Calculated properties

ReK2RbO4 (space group I-4) was studied in DFT-r2SCAN (remark: without LO-TO splitting), where its top optical phonon equals 862 cm⁻¹. In the lab, CoAg3C6N6 (P-31m) shows a highest zone-centre phonon of 2205 cm⁻¹ (80 K, Raman spectroscopy). Within DFT-PBEsol, CoAg<sub>3</sub>C<sub>6</sub>N<sub>6</sub> (space group #162) (remark: without LO-TO splitting) is found to have a top optical phonon of 2257 cm⁻¹. As measured, HfS2 (1T, P-3m1) at ambient pressure has a highest zone-centre phonon of 340.2 cm⁻¹ (300 K, Raman scattering). HfS2 (space group R-3m) (at 1 GPa) was studied in PET-OMat-S+D3(BJ) (machine-learned potential) (remark: without LO-TO splitting), where its top optical phonon equals 340 cm⁻¹. CaSn<sub>2</sub> (space group #63) was studied in DFT-PBEsol (remark: without LO-TO splitting), where its top optical phonon equals 203 cm⁻¹. D019 WCo3 (space group P63/mmc) (-3% biaxial strain in the (0001) plane, other dimensions held) was studied in PET-OMat-S (machine-learned potential) (remark: without LO-TO splitting), where its top optical phonon equals 347 cm⁻¹. Ta3AlC (space group Cmcm) (on the lattice of Ta3GaC) was studied in DFT-r2SCAN (remark: without LO-TO splitting), where its top optical phonon equals 728 cm⁻¹. As measured, InSb (zincblende, F-43m) has a highest zone-centre phonon of 179.6 cm⁻¹ (300 K, polarized micro-Raman). Within DFT-PBEsol, wurtzite indium(III) antimonide (space group #186) (remark: without LO-TO splitting) is found to have a top optical phonon of 175 cm⁻¹. Measurements on unstrained CaNb2O6 (Pbcn) find a highest zone-centre phonon of 904 cm⁻¹ (powder, FT-Raman at room temperature). CaNb<sub>2</sub>O<sub>6</sub> (calcium metaniobate) (space group #12) ((001) biaxial strain, ε = +0.5%) was studied in DFT-r2SCAN (remark: without LO-TO splitting), where its top optical phonon equals 862 cm⁻¹. Within DFT-PBEsol, MgZrRuAu (space group P4mm) (remark: without LO-TO splitting) is found to have a top optical phonon of 304 cm⁻¹. NbRh (space group #123) was studied in DFT-PBEsol (remark: without LO-TO splitting), where its top optical phonon equals 221 cm⁻¹. TlYTe<sub>2</sub> (space group #160) was studied in DFT (LDA) (remark: without LO-TO splitting), where its top optical phonon equals 180 cm⁻¹. Within PET-OMat-S (machine-learned potential), Mg<sub>2</sub>CoZn<sub>2</sub>Hg (space group #12) (remark: without LO-TO splitting) is found to have a top optical phonon of 276 cm⁻¹.